Within r2SCAN, RhPt8 (I4/mmm) (-0.75% [001] uniaxial strain) is found to have a DOS within ~0.2 eV of EF of 1.807 states/eV per atom, an energy relative to the unstrained structure of 0.328 meV per atom and an axial stress under uniaxial loading (tensile positive) of -1.119 GPa.
PtN2 (Pa-3) was studied in vdW-DF-cx, where its calculated smallest direct gap equals 1.914 eV.
CaFeRhP2 (I-4m2) was studied in MACE-MPA-0 (machine-learned potential), where its wavenumber of the lowest-lying optical phonon at the Brillouin zone centre (negative if imaginary) equals 140.0 1/cm.
Within LDA, C14H12F4Br2N2 (P21/c) (remark: doubtful) is found to have a directionally averaged hole effective mass (harmonic mean) of 3.297 mₑ.
Ti3NbFe (C2/m) (at 2 GPa) was studied in OFR2, where its DOS within ~0.2 eV of EF equals 1.014 states/eV per atom.
Within Stillinger-Weber (force field), Hg3SeTe2 (Cm) (Cm order) is found to have a volume of 31.8 Å3/atom.
A-type La2O3 (sheared by +1.5% between the [1-100] and [0001] axes) was studied in HSE06 (remark: doubtful), where its directionally averaged hole effective mass (harmonic mean) equals 1.575 mₑ.
RbVN2 (Fd-3m) was studied in r2SCAN, where its electron effective mass m* equals 0.26 mₑ.
Within HISS, MgCo2AsP (Cm) is found to have a DOS within ~0.4 eV of EF of 0.286 states/eV per atom.
Sr2CuO2ClI (I4mm) was studied in PBEsol, where its E_form equals -2.02 eV atom⁻¹.
Within vdW-DF-cx, BaCa3Rh6Cu2 (R3m) is found to have a DOS within ~0.4 eV of EF of 0.961 states/eV per atom.
C10H18 (P21/c) (under 0.5 GPa) was studied in DD-r2SCANH, where its calculated Eg equals 9.57 eV.
Sc2CI2 (R-3m) (initially R-3m) was studied in HSEsol, where its calculated Eg equals 0.63 eV.
Within PET-OMat-S (machine-learned potential), WGa12 (Im-3) is found to have a volume of 17.7 Å3/atom.
VFe2 (Fd-3m) was studied in RPA@PBEsol (remark: doubtful: it includes the strain energy of another functional's geometry), where its E_form equals 0.08 eV atom⁻¹.
LaNiO3 (Imma) was studied in r2SCAN, where its volume equals 11.1 Å3/atom. In experiments on LaNiO3 (R-3c), the volume is 11.25 Å³/atom (diffraction).
Within PBEsol, Al4SnSiTe2 (I-4) (+2% biaxial strain in the (001) plane) is found to have a volume of 28.6 Å3/atom.
Within PET-OMAD-S (machine-learned potential), Zr4Li (C2/m) is found to have an E_form of 0.12 eV atom⁻¹.
Within PBEsol, Ti4Pd3Au (Pm) is found to have a magnetic moment per atom of 0.08 μ_B/atom.
Mg4Pt2GaSn (P-6m2) was studied in mBEEF, where its DOS within ~0.2 eV of EF equals 0.176 states/eV per atom.
Within r2SCAN, Y3RuSn3Ge2 (P-62m) (+1.5% [1-100] uniaxial strain, lateral dimensions fixed) is found to have a mean NN distance of 2.893 Å, a shortest Y–neighbor distance in the first coordination shell of 3.054 Å and a distance from yttrium to the furthest atom in its first coordination sphere of 3.413 Å.
Within MACE-MPA-0 (machine-learned potential), Pd3In2 (P-3m1) is found to have a wavenumber of the lowest-lying optical phonon at the Brillouin zone centre (negative if imaginary) of 59.64 1/cm.
Mg4LaGa3 (P4/mmm) was studied in HISS, where its bulk modulus K equals 54 GPa.
Within r2SCAN, BaSr2Lu2O6 (I4/mmm) is found to have a directionally averaged hole effective mass (harmonic mean) of 1.735 mₑ.